First-principles data

B1 SrS, (110)-oriented surface, 8.5 Å film
functional: revPBE+D3(BJ)
ionization energy: 4.02 eV

CaC2 (space group I4/mmm), (001)-oriented surface, 6.3 Å film
functional: r²SCAN
ionization energy: 6.15 eV

rhombohedral GeSe (space group R3m), (11-20)-oriented surface, 21.5 Å film
functional: r²SCAN
ionization energy: 4.69 eV
experiment: GeSe (orthorhombic (GeS-type, Pnma)): ionisation energy = 5.47 eV (photoemission)

α-Bi, (0001)-oriented surface, 3.9 Å film
functional: LDA
ionization energy: 4.96 eV

MgHgSeTe (space group R3m), (11-20) surface, 4.4 Å film
functional: PBEsol
ionization energy: 5.59 eV

GeSb2Te4 (space group R3m), two-dimensional structure, 1 layer
functional: rev-vdW-DF2
remark: doubtful
ionization energy: 5.31 eV

rutile GeO2 (space group P42/mnm), (110) surface, 6.3 Å film
functional: revPBE+D3
ionization energy: 7.87 eV

HgZnSeTe (space group P3m1), (11-20) surface, 12.9 Å film
functional: r²SCAN
ionization energy: 5.53 eV

InGaSe2 (space group R3m), sheet, 1 layer
functional: PBE0@PBE
remark: doubtful
ionization energy: 6.67 eV

LiGaAsI (space group R3m), (11-20)-oriented surface, 6.2 Å film
functional: PBE+D3
ionization energy: 5.02 eV

ordered AlP0.5Sb0.5 (space group R3m), (11-20)-oriented surface, 6.2 Å film
functional: rSCAN
ionization energy: 5.31 eV

InGaSSe (space group R3m), sheet, 1 layer
functional: HSE06@PBE
remark: doubtful
ionization energy: 6.40 eV

SnGeSi (space group Imm2), (100)-oriented surface, 6.2 Å film, hydrogen-capped
functional: PBEsol
ionization energy: 4.60 eV

Sc2AlN3, thin (10-10)-oriented layer, about 8 Å thick ({211} on the underlying cubic axes)
functional: HSE06
ionization energy: 4.40 eV

ordered PbS0.5Se0.5 (space group P4mm), (110)-oriented surface, 15.3 Å film
functional: HSE06
ionization energy: 4.63 eV

ordered W0.5Mo0.5O3 (space group Pm), two-dimensional structure, 2 layers
functional: r²SCAN
remark: doubtful
ionization energy: 9.11 eV